* 4Hc-TaSe2: rev-vdW-DF2 mean atomic volume 22 Å³/atom [expt.: volume = 21.75 Å³/atom (diffraction)]
* Xe in Im-3m, at 1.5 gigapascals: rVV10 calculated minimum direct band gap 5.883 eV [expt.: Xe (Fm-3m) at ambient pressure: band gap = 9.28 eV (experimental value quoted from Haensel et al.)]
* Bi2Ba5OSe in P4/mmm: DFT-r2SCAN formation energy from the elements -1.8 eV atom⁻¹
* Co3Ru3Mo2 in Amm2: DFT-PBEsol lattice parameter a 4.178 Å, lattice parameter b 5.288 Å, cell length c 9.089 Å, density 11.11 g cm⁻³, mean NN distance 2.543 Å
* Ti2ZrC in Cmmm: DFT-PBEsol mean atomic volume 15 Å³/atom
* CoIr2Mo in Cmcm: DFT (LDA) near-Fermi-level density of states (DOS, window half-width ≈ 0.2 eV) 0.859 states/eV per atom
* PtRhLaSi2 in P4/nmm: r²SCAN+rVV10 formation energy from the elements -1.2 eV atom⁻¹
* SnAg2MgTe4 in Ama2: PET-MAD-S 1.6+D3(BJ) (machine-learned potential) formation energy from the elements -0.4 eV atom⁻¹
* InRh2YGe in P4/nmm: DFT-HSE06 calculated VBM–CBM gap 0.0 eV
* Fe2CrCSn in P4/mmm: LDA (VWN) calculated VBM–CBM gap 0.0 eV
* Ni2AgAl5 in P2: DFT-r2SCAN formation energy from the elements -0.2 eV atom⁻¹
* SnReTeS2Se in Cm: optB88-vdW (remark: doubtful: it includes the strain energy of another functional's geometry) formation energy from the elements -0.3 eV atom⁻¹
* Ba3SiSe in Imma: vdW-DF-C09 calculated VBM–CBM gap 0.2 eV
* Ag2Zn3Al3 in R32: PET-OMat-S (machine-learned potential) mean atomic volume 16 Å³/atom
* GaPtMg in P-6m2: DFT-HSE06 (remark: doubtful: it includes the strain energy of another functional's geometry) formation energy from the elements -0.8 eV atom⁻¹
* In5CdFe in Ama2: optPBE-vdW near-Fermi-level density of states (DOS, window half-width ≈ 0.4 eV) 0.667 states/eV per atom, spin polarization near the Fermi level -33.40 %, highest spin magnetic moment among all atomic sites 2.445 μB
* Al2InSc3N6 in Amm2, +2.4% uniaxial deformation along [010]: DFT-r2SCAN mean atomic volume 11 Å³/atom
* Na2InAlSe4 in I-4: N12-SX calculated minimum direct band gap 3.092 eV, harmonic mean of the directional hole effective masses 0.655 mₑ
* Na2YAsO4 in P2/m: DFT-HSE06 (remark: doubtful: it includes the strain energy of another functional's geometry) formation energy from the elements -2.0 eV atom⁻¹
* Sn4CuNi2Co in P3m1: AM05 (remark: doubtful: it includes the strain energy of another functional's geometry) formation energy from the elements -0.2 eV atom⁻¹
* TiCo in Pnma: rev-vdW-DF2 near-Fermi-level density of states (DOS, window half-width ≈ 0.2 eV) 0.867 states/eV per atom
* CaCu2O3 in Pmmn, +3% uniaxial strain along [100], other dimensions held: LAK near-Fermi-level density of states (DOS, window half-width ≈ 0.4 eV) 0.291 states/eV per atom
* GdCaPTe in R3m: DFT-PBEsol net spin moment 1.8 μB per atom
* Al2GaIn3As6 in Cm, (001) plane strained biaxially by -1.2%: DFT-HSE06 calculated minimum direct band gap 1.277 eV, median optical excitation energy 4.804 eV, E(ε) − E(0) 3.286 meV per atom, mean biaxial stress (tension positive) -1.478 GPa